| formula | symmetry | case | functional | result | observed |
|---|---|---|---|---|---|
| Cs4BaSr3As4O12 | P3 | - | r2SCAN | high-frequency dielectric constant ε∞ (r2SCAN) 3.15 | - |
| CsHgGaTe3 | C2/c | temperature: 300 | r²SCAN+rVV10 | κL,c(300 K) from DFT (r2SCAN) + phonon BTE 0.19 W/m·K | - |
| LaBiO4 | C2/c | - | r2SCAN | high-frequency dielectric constant ε∞ (r2SCAN) 5.43 | - |
| Heusler Co2ZrSn | Fm-3m | - | r2SCAN | V/N 15.3 A^3/atom | volume = 15.13 Å³/atom (diffraction) |
| YAu2O4 | I41/a | - | PBEsol | density ρ 10.27 g/cm^3; energy above the lowest-energy combination of other phases 56 meV atom⁻¹; density of states at the Fermi level 0.67 per eV per atom | - |
| Cd2AuGaTe4 | I-42m | temperature: 300 | r²SCAN+rVV10 | r2SCAN-BTE phonon thermal conductivity at room temperature, maximised over all directions 0.59 W/m·K; r2SCAN-BTE orientationally averaged lattice thermal conductivity at room temperature in the isotopically pure limit 0.59 W/m·K; relative weight of four-phonon processes in the scattering of heat-conducting phonons at room temperature (r2SCAN Boltzmann transport) 38.2 %; phonon MFP at 50% of cumulative κL at room temperature from the Boltzmann transport equation with r2SCAN 8.5 nm; lattice thermal conductivity along the a axis at room temperature from the Boltzmann transport equation with r2SCAN 0.59 W/m·K; κph(300 K) parallel to b from the Peierls–Boltzmann equation at the r²SCAN level 0.59 W/m·K | - |
| Li3NiIr5Zn | Cm | - | PBEsol | computed energy gap 0.00 eV | - |
| MgZnSiO4 | R3 | - | first-order quasi-harmonic phonons in HSE06 (with r²SCAN's k-mesh correction) | HSE06 volume at room temperature including vibrational effects 12.59 A^3/atom; HSE06 share of the thermal expansion from γ > 0 modes offset by γ < 0 modes at room temperature 58 % | - |
| Cs2Sc(HPO3)2Cl | P-3m1 | - | r2SCAN | bulk modulus 26 GPa | - |
| Rh2O3(II)-type indium sesquioxide | - | - | r²SCANh | ΔEf -1.81 eV/atom | In2O3 (bixbyite, Ia-3): formation enthalpy = -926 kJ/mol |
| Tl2BiSb | Fm-3m | - | r2SCAN | net transport spin polarization along the majority-spin direction 0.00 %; lowest intraband plasma frequency over all polarization directions 7.99 eV; plasma frequency maximized over polarization directions 7.99 eV; bulk resistivity times mean free path, ρ0λ 9.0 10⁻¹⁶ Ω m²; ρλ along the best axis 9.0 10⁻¹⁶ Ω m²; resistivity–mean free path product along the least favorable axis 9.0 10⁻¹⁶ Ω m² | - |
| sodium ditungstate | Ima2 | - | r2SCAN | ΔEf -2.29 eV/atom | Na2W2O7 (Cmce): formation enthalpy = -2.266 eV/atom (298 K) |